With r2SCAN, we obtain for Sc3O4 in P-1, no. 2 (remark: the magnetic order is undecided) a net moment of 0.00 μB/atom. With r2SCAN, we obtain for ordered Sn0.125Ge0.875P2 in P2/m, no. 10 a shear modulus of 15 GPa and a Young's modulus of 35 GPa. Calculations on the (100) surface of FeAs3 in Im-3 with r2SCAN yield a work function of 4.90 eV. With r2SCAN+U, we obtain for PtAu2CrO6 in Cccm (remark: the magnetic order is undecided) a largest atomic moment of 2.24 μB, a magnetisation of 0.24 T, a size of the spin polarisation at Fermi level of 68 % and a lead of parallel spins over the best other order of 1 meV per magnetic atom. With r2SCAN, we obtain for Ga5Ge2Bi in R-3m, no. 166 an energy of formation of 0.16 eV/atom. With r2SCAN, we obtain for Sc2WNiOs4B2 in P4/mbm, no. 127 (plane: (0 0 1), along: 1 0 0) an ideal shear strength of the (001) planes along a of 28.7 GPa and a shear strain at the peak stress of 25 %. In the lab, Mn(BF4)2 (Pnma) shows a volume of 11.58 Å³/atom (diffraction). Calculations on Mn(BF4)2 in Pnma with r2SCAN+U yield a volume of 11.5 Å³/atom. Calculations on Cs12CrAs14O4I4 in P1, no. 1 (spin polarisation off) with r2SCAN+rVV10 yield a volume of 37.3 Å³/atom. With r2SCAN+rVV10, we obtain for MnSnS2 in Pmn21 a density of 4.27 g/cm³, an energy above competing phases of 19 meV/atom and a cohesive energy of 4.06 eV/atom. Calculations on Sc2Co3Ni5 in R-3m, no. 166 with r2SCAN yield a volume of 12.8 Å³/atom. With r2SCAN+rVV10, we obtain for MgSc2TaS6 in Imma, no. 74 a volume of 21.2 Å³/atom. Calculations on Sn2Si in Imm2, no. 44 with r2SCAN yield a calculated least direct gap of 0.26 eV. With r2SCAN, we obtain for Lu3Be2Si3 in Cmcm, no. 63 a shear modulus of 70.5 GPa and a Young's modulus of 170 GPa. Calculations on Cu2TaO4 in Cc with r2SCAN yield an energy of formation of -1.80 eV/atom. Calculations on CuNi4O5 in C2/m with r2SCAN+U yield an energy of formation of -1.10 eV/atom. With r2SCAN, we obtain for FeCoAs2 in Cm, no. 8 a gain of a spin spiral over the lowest collinear order of 0.0 meV per magnetic atom, a twist of the spin spiral of 0 ° per nm, an angle from collinear of the spiral's nearest spins that turn of 0.00 ° and a share of a twist's cost that competing couplings take away of 45 %. Calculations on hexagonal FeInO3 in P63/mmc, no. 194 with r2SCAN+U+rVV10 yield a bulk modulus of 192 GPa. With r2SCAN, we obtain for a (051) slab of NiPd2 in Immm, no. 71 a surface energy of 1.66 J/m2. With PBEsol+DMFT at 600 K with a fixed double counting, paramagnetic, we obtain for NbVTe4 in P-3m1, no. 164 (double counting: fixed, kelvin: 600) a paramagnet's gap by DMFT of 0.0 eV, a mass enhancement by DMFT of 1.90, an electronic heat capacity coefficient γ by DMFT, per formula unit of 23.2 mJ/(mol K²), a paramagnet's largest lasting local moment along one axis by DMFT of 1.20 μB and a largest instantaneous local moment along one axis by DMFT of 2.23 μB. Measurements on Na2Ta4O11 (R-3c) find a smallest direct gap of 4.5 eV (powder, UV-vis diffuse reflectance), a band gap of 4.1 eV (powder, UV-vis diffuse reflectance) and a density of 7.706 g/cm³ (natrotantite, calculated from X-ray cell). With r2SCANh, we obtain for natrotantite (Na2Ta4O11) a calculated least direct gap of 4.99 eV, a calculated band gap with spin-orbit coupling of 4.72 eV, a density of 7.74 g/cm³ and an energy above competing phases of -13 meV/atom. With r2SCAN+rVV10, we obtain for La2S3 in P-4m2, no. 115 a net moment of 0.00 μB/atom. Calculations on BaHfWO6 in P212121, no. 19 with r2SCAN yield a volume of 14.3 Å³/atom. Calculations on SrN in C2/m, no. 12 with r2SCAN (remark: not an altermagnet) yield a spin polarisation of a current along its best direction of 0.00 %, a largest altermagnetic splitting of 0.00 eV and a mean altermagnetic splitting of 0.000 eV. With r2SCAN, we obtain for CuGaMoO5 in Pca21, no. 29 a volume of 11.2 Å³/atom. Calculations on Co2O(PO4) in P4122, no. 91 with a study of an altermagnet's splitting in HSE06 (with r2SCAN's k-mesh correction) (remark: from a coarse k-mesh) yield a mean altermagnetic splitting in HSE06 of 0.083 eV. With r2SCAN, we obtain for ScTi3N5 in Cm, no. 8 a volume of 10.9 Å³/atom. Calculations on a (110) slab of FeIr3 in Pm-3m, no. 221 with r2SCAN yield a work function of 4.84 eV. As measured, VS (P63/mmc) has a formation enthalpy of -188 kJ/mol (B8, 298 K). Calculations on VS in P63/mmc with r2SCAN yield an energy of formation of -1.33 eV/atom. With r2SCAN, we obtain for CaSiO3 in C2/c a shear modulus of 44 GPa and a Young's modulus of 112 GPa. With r2SCAN, we obtain for CuMgOF2 in P63/mmc a density of 3.31 g/cm³, an energy above competing phases of 249 meV/atom, a cohesive energy of 4.40 eV/atom and a states at Fermi level of 0.30 per eV per atom. With r2SCAN+rVV10, we obtain for YC3N5 in P2/m, no. 10 a density of 2.62 g/cm³, an energy above competing phases of 88 meV/atom, a cohesive energy of 6.24 eV/atom and a states at Fermi level of 0.01 per eV per atom. With r2SCAN, we obtain for GdCu3O3 in Pccn an energy of formation of -1.62 eV/atom.